{"compound": "CoCuAl3", "space_group": "P3m1", "method": "WC", "density of states within about 0.2 eV of the Fermi level [states/eV per atom]": 0.273}
{"compound": "MnCo3", "space_group": "Pmmm", "method": "PBE", "density of states within about 0.2 eV of the Fermi level [states/eV per atom]": 1.558, "mean Fermi velocity [10⁵ m/s]": 1.991, "spin polarisation near the Fermi level [%]": 0.44, "shear modulus (Hill average) [GPa]": 112.3, "Young's modulus (Hill average) [GPa]": 279.1, "largest spin moment on one atom [μB]": 1.480, "observed": "Co0.75Mn0.25 (alloy, Fm-3m): ordered moment 0.6 μB (for Co, average moment)"}
{"compound": "HfVSe4", "space_group": "P2/m", "system": "nanosheet, 2 layers", "method": "LDA", "density of states within about 0.2 eV of the Fermi level [states/eV per atom]": 0.509, "spin polarisation near the Fermi level [%]": 73.69, "largest spin moment on one atom [μB]": 1.154}
{"compound": "MoRuNi", "space_group": "C2/m", "system": "(100) surface, 9.3 Å film", "method": "r2SCAN", "density of states within about 0.2 eV of the Fermi level [states/eV per atom]": 0.930}
{"compound": "Hf2Zr2CN3", "space_group": "P-3m1", "system": "(11-20) surface, 4.7 Å film", "method": "PBEsol", "density of states within about 0.2 eV of the Fermi level [states/eV per atom]": 0.721}
{"compound": "SrAg2Sn2", "space_group": "I4/mmm", "system": "(100) surface, 9.2 Å film", "method": "PBE", "remark": "doubtful", "density of states within about 0.2 eV of the Fermi level [states/eV per atom]": 0.466}
{"compound": "alpha-Ta", "system": "(111) surface, 10.4 Å film", "method": "PBEsol", "density of states within about 0.2 eV of the Fermi level [states/eV per atom]": 1.088}
{"compound": "PtPdSi", "space_group": "P-62m", "method": "PBE", "density of states within about 0.2 eV of the Fermi level [states/eV per atom]": 0.190}
{"compound": "Mo", "space_group": "Im-3m", "system": "(111) surface, 8.1 Å film", "method": "PBE", "density of states within about 0.2 eV of the Fermi level [states/eV per atom]": 0.725}
{"compound": "LaIn3", "space_group": "Pm-3m", "method": "PBEsol", "density of states within about 0.2 eV of the Fermi level [states/eV per atom]": 0.523}
{"compound": "HfNi", "system": "(010) thin film, about 15 Å thick", "method": "PW91", "density of states within about 0.2 eV of the Fermi level [states/eV per atom]": 0.731}
{"compound": "Si2CGe", "space_group": "R3m", "system": "(11-20) surface, 6.8 Å film", "method": "PBE", "density of states within about 0.2 eV of the Fermi level [states/eV per atom]": 0.276}
{"compound": "WGeSi", "space_group": "I4mm", "system": "(100) surface, 9.8 Å film", "method": "PBE", "density of states within about 0.2 eV of the Fermi level [states/eV per atom]": 0.570}
{"compound": "Li3Mg2", "space_group": "C2/m", "method": "r2SCAN", "density of states within about 0.2 eV of the Fermi level [states/eV per atom]": 0.402}
{"compound": "ordered Zr0.5Ti0.5Si", "space_group": "Pmc21", "system": "(010) surface, 5.1 Å film", "method": "LDA", "density of states within about 0.2 eV of the Fermi level [states/eV per atom]": 1.177}
{"compound": "MoCo2B4", "space_group": "Immm", "method": "PBEsol", "density of states within about 0.2 eV of the Fermi level [states/eV per atom]": 0.263}